Computed values

K2SnTe3 in Cmce, -2.25% biaxial strain in the (010) plane; PBE+D3; volume 35.6 Å³/atom [measured: unstrained K2SnTe3 (Cmce): volume = 36.01 Å³/atom (170 K, diffraction)]
molybdenum palladium nickel silicide (Mo2Pd2NiSi4) in #156; DFT (PBE); volume 16.0 Å³/atom
zirconium titanium niobium nitride (ZrTiNb2N4) in #12, uniaxially strained by +1% along [100]; MACE-MPA-0 (machine-learned potential); volume 11.0 Å³/atom
Pd2Ni2GeSi3 in Pm, +3% biaxial strain in the (001) plane; WC; volume 14.1 Å³/atom
barium strontium titanium oxide (BaSrTi2O6) in #123, -1% (110) biaxial strain; DFT (PBEsol); volume 12.1 Å³/atom
CGeSi6 in #156; DFT (PBE); volume 18.2 Å³/atom
Ga2AlSb3 in I-4m2; r2SCAN meta-GGA; volume 29.0 Å³/atom
Al2GaSb2As in #156; PET-OMat-S (machine-learned potential); volume 27.8 Å³/atom
lithium silver chloride (LiAgCl2) in #166, uniaxially strained by -3% along [0001]; PET-MAD-S 1.6 (machine-learned potential); volume 19.2 Å³/atom
manganese palladium phosphide (Mn3Pd20P6) in #225; DFT (PBE); volume 15.2 Å³/atom
AlB7P8 in #25; PBE+D3(BJ); volume 16.0 Å³/atom
Ruddlesden-Popper Sr2TiO4 in I4/mmm, +1% biaxial strain in the (110) plane; PET-OMat-S (machine-learned potential); volume 14.1 Å³/atom [measured: unstrained Sr2TiO4 (I4/mmm): volume = 13.58 Å³/atom (diffraction)]
PtPb4 in Ccce; DFT (PBEsol); volume 26.9 Å³/atom [measured: PtPb4 (P4/nbm): volume = 26.55 Å³/atom (diffraction)]
Nb2CN in #227; PET-OMat-S (machine-learned potential); volume 11.3 Å³/atom
stannite-type SnFeCu2Se4; PET-OMat-S (machine-learned potential) (remark: not the ground state); volume 23.5 Å³/atom
cobalt nickel silicide (Co3Ni2Si10) in #12, -4.5% (001) biaxial strain; GFN1-xTB (tight binding); volume 13.9 Å³/atom
NaLiAu2Ge2 in Imm2; PET-OMat-S (machine-learned potential); volume 19.6 Å³/atom
In5PS4Cl2 in #38; LAK; volume 31.5 Å³/atom
VNa3P2Cl2 in #42; PET-OMat-S (machine-learned potential); volume 28.7 Å³/atom
CuAu-ordered GaAs0.5P0.5 in #115; r2SCAN+D3(BJ); volume 21.4 Å³/atom
LiBiO3 in R-3; SevenNet-l3i5 (machine-learned potential); volume 13.1 Å³/atom
full-Heusler InCo2Fe, +3% (001) biaxial strain; DFT (PBE); volume 13.7 Å³/atom [measured: unstrained InCo2Fe (Fm-3m): volume = 11.67 Å³/atom (diffraction)]
Fe6PtNi in P4/mmm, -1.5% uniaxial strain along [110]; EAM (force field) (remark: doubtful: it relaxed to a cell whose proportions differ from the given one's by over 8%); volume 11.5 Å³/atom
W2GeSiO8 in #47; PET-MAD-S 1.6 (machine-learned potential); volume 10.0 Å³/atom
Rb2ZrWCl6 in P-3m1; MACE-MPA-0 (machine-learned potential) (remark: doubtful: it relaxed to a cell whose proportions differ from the given one's by over 8%); volume 26.3 Å³/atom
ZrSi5Ge6 in #8; vdW-DF-cx; volume 21.2 Å³/atom
vanadium sulfide (VS2) in #194; DFT-LDA (remark: doubtful); volume 15.4 Å³/atom
lanthanum tantalum oxide (LaTaO4) in #13; DFT (PBEsol); volume 13.6 Å³/atom [measured: LaTaO4 (Cmc21): volume = 13.63 Å³/atom (diffraction)]
barium iron niobium oxide (Ba2FeNbO6) in #123, -1% (001) biaxial strain; PET-OMat-S (machine-learned potential); volume 13.8 Å³/atom
Ba2YNbO6 in Fm-3m; r2SCAN meta-GGA; volume 15.1 Å³/atom [measured: volume = 14.99 Å³/atom (diffraction)]
CaZn2Te3 in P3m1, at 2 GPa; PET-MAD-S 1.6 (machine-learned potential); volume 31.4 Å³/atom
ordered Sr0.5Ca0.5O in #166, uniaxially strained by -2.4% along [0001]; MACE-MPA-0 (machine-learned potential); volume 15.6 Å³/atom